Computed values

Crystal & Space group & System & Functional & Remark & Result & experiment \\
\hline
Mn$_2$SeTe & P2/m & uniaxial strain ∥ [001]: +3%, transverse dimensions constant & r2SCAN & - & magnetic moment per atom 0.0 Bohr magnetons per atom & - \\
Cu3Al & Pmmn & - & PET-OMat-S (machine-learned potential) & - & average volume per atom 12 Å³ per atom & - \\
LiCdO$_2$ & R$\bar{3}$m & - & PW91 & - & density of states within about 0.2 eV of the Fermi energy 1.104 states/eV per atom; avg. Fermi velocity v$_F$ 1.969 10⁵ m/s & - \\
B2 RuV & Pm$\bar{3}$m & - & CHGNet 0.3.0 (machine-learned potential) & - & K$_0$ 186 GPa & - \\
NiPdSi$_2$ & P2$_1$ & P = 4 GPa & PET-OMat-S (machine-learned potential) & - & average volume per atom 13 Å³ per atom & - \\
ZrRuN$_2$ & R$\bar{3}$m & +3.6% shear deformation between [0001] and [1$\bar{1}$00] & r2SCAN & without LO-TO splitting & top zone-centre optical mode 636 cm⁻¹ & - \\
antiperovskite Ca3NBi & Pm-3m & - & PBEsol & - & a 4.853 Å; density 4.987 g/cc; mean nearest-neighbor separation 2.627 Å & a = 4.888 Å (cubic Pm3m anti-perovskite, 305 K) \\
PbCaSb$_4$O$_{12}$ & P$\bar{3}$1m & -2% [1$\bar{1}$00] uniaxial strain & PBEsol & - & ⟨ε$_⊥$⟩ 0.744 % & - \\
Ga$_3$Al$_3$P$_5$As & P3m1 & ε$_{biax}$ = +0.5% in the (0001) plane & PBEsol & - & average volume per atom 21 Å³ per atom & - \\
TiYAl$_2$O$_6$ & P4/mmm & P = 20 GPa & MACE-MPA-0 (machine-learned potential) & - & average volume per atom 9 Å³ per atom & - \\
trigonal AuCrS2 & P-3m1, #164 & - & r2SCAN+rVV10 & doubtful & density of states within about 0.2 eV of the Fermi energy 0.089 states/eV per atom; near-E$_F$ spin polarization 61.81 % & - \\
Pb$_4$As & I4/mmm & - & PBE & - & a 3.706 Å; length of lattice vector c 21.73 Å; density 10.06 g/cc; mean nearest-neighbor separation 3.255 Å; distance from lead to the closest atom in its first coordination shell 3.139 Å; longest Pb bond length in the first coordination shell 3.706 Å & - \\
tetragonal barium metatitanate & - & ε$_{biax}$ = -1.2% in the (110) plane & r2SCAN & - & average volume per atom 13 Å³ per atom & unstrained BaTiO3 (P4mm): volume 12.86 Å³/atom (diffraction) \\
HfTiO$_4$ (hafnium titanate) & P$\bar{4}$m2 & - & PBE & - & calculated band-gap energy 2.5 eV & HfTiO4 (orthorhombic, Pbcn): optical gap 3.42 eV (film, annealed, indirect allowed transition, XPS Hf:Ti 0.38:0.62, optical absorption) \\
AgGaTe2 & Ama2 & - & PET-OMat-S (machine-learned potential) & - & average volume per atom 32 Å³ per atom & AgGaTe2 (I-42d): volume 29.51 Å³/atom (diffraction) \\
half-Heusler MnPtSn & - & ε$_{biax}$ = +2% in the (111) plane & WC & - & average volume per atom 19 Å³ per atom & unstrained MnPtSn (F-43m): volume 20.48 Å³/atom (diffraction) \\